formula & space group & case & functional & remark & theoretical band gap [eV] & experiment \\
\hline
trigonal ordered GaTe0.25Se0.75 & P3m1 & uniaxially strained by +2.25% along [11-20], zero transverse strain & HSE06@PBE & doubtful: the step to a band edge, which was taken from another method's bands, may not hold here & 0.44 & - \\
Ba10InAl10Sn & Pmm2 & - & DFT-PBE & - & 0.00 & - \\
orthorhombic SnGeSi2O8 & Cmmm & - & HSE06@PBE & - & 4.46 & - \\
monoclinic ordered PtGe0.125Si0.875 & Cm & -0.5% (010) biaxial strain & DFT-PBE & - & 0.00 & - \\
Ge & Ia-3 & +3% biaxial strain in the (110) plane, other dimensions held & GFN1-xTB (tight binding) & - & 0.00 & - \\
cubic intermetallic MnFe & Pm-3m & +1.5% [111] uniaxial strain & DFT-PBEsol & - & 0.00 & - \\
MoSeTe & - & free-standing 2D crystal, ε_biax = +2% in plane & HSE06@PBE & - & 1.65 & - \\
PbHgSeTe & P3m1 & - & DFT-HSE06 & doubtful: the gap is so narrow that the bands may be crossed or inverted & 0.11 & - \\
cotunnite-type BaI2 & - & +1.5% (001) biaxial strain & DFT-PBE & - & 3.55 & - \\
trigonal TiZr2O6 (titanium zirconium oxide) & P-3m1 & - & DFT-PBEsol & - & 1.93 & - \\
cubic BaTiO3 & Pm-3m & - & r2SCAN0 & - & 4.20 & band gap 3.41 eV (thermal gap from high-temperature equilibrium conductivity (above 600 C), conductivity minimum vs PO2) \\
Pd6GeSi2 & P-6 & -1% uniaxial strain along [0001] & DFT-r2SCAN & - & 0.00 & - \\
wurtzite GaN & P63mc & +3% biaxial strain in the (11-20) plane, other dimensions held & HSE06@PBE & - & 2.57 & unstrained GaN (P63mc): band gap 3.36 eV (bulk) \\
Sc2GaAlN4 & Imm2 & +1.5% uniaxial strain along [010] & PBE0 & - & 2.59 & - \\
trigonal Sn2Ge5Si5 & P3m1 & +3% [11-20] uniaxial strain & DFT (LDA) & - & 0.00 & - \\
tetragonal ordered GeSe0.5Te0.5 & P4/mmm & under an applied pressure of 2 GPa & DFT-PBEsol & - & 0.00 & - \\
hexagonal intermetallic LiMg2 & P-6m2 & - & DFT-PBEsol & - & 0.00 & - \\
InTe (indium telluride) & - & free-standing 2D crystal & HSE06@PBE & - & 2.30 & - \\
Sn2CSi5 & Cmm2 & - & rSCAN & - & 0.00 & - \\
CdLu2S4 thiospinel & - & - & HSE06@PBE & - & 2.13 & band gap 2.5 eV (powder, 300 K, optical) \\
PbCl2 (lead chloride) & - & free-standing 2D crystal & GLLB-SC & - & 5.38 & - \\
tetragonal Na5PH2 & P4/mmm & - & vdW-DF-cx & - & 0.45 & - \\
Ti2NbN3 & Fmmm & - & vdW-DF-cx & - & 0.00 & - \\
rhombohedral PbCdSeTe & R3m & uniaxially strained by +1.6% along [0001], zero transverse strain & DFT (LDA) & - & 0.00 & - \\
tetragonal SrSnO3 (strontium tin oxide) & P4/mbm & - & DFT-r2SCAN & - & 2.00 & SrSnO3 (Pnma): optical gap 3.88 eV (298 K, direct allowed transition, undoped, UV-visible absorption) \\
monoclinic ScGaAl2N4 (scandium gallium aluminum nitride) & Cm & -1.5% [010] uniaxial strain & DFT-PBE & - & 2.89 & - \\
cubic SrPb2TeO6 & Fm-3m & - & DFT-PBE & - & 2.12 & - \\
monoclinic Na2H2SbCl & Pm & - & HSE06@PBE & - & 1.21 & - \\
tetragonal ordered Ga0.2Al0.8P & I-4m2 & - & AM05 & - & 1.49 & - \\
tetragonal ordered ZnS0.25Se0.75 & P4/mmm & - & DFT-PBE & - & 0.00 & - \\
Janus SnSSe & - & +3.6% [11-20] uniaxial strain & r2SCAN+D3(BJ) & - & 0.94 & SnSSe (alloy, P-3m1): band gap 1.59 eV (nanostructure, diffuse reflectance) \\
hexagonal InVP2Br2 & P-6m2 & - & SCAN & - & 0.00 & - \\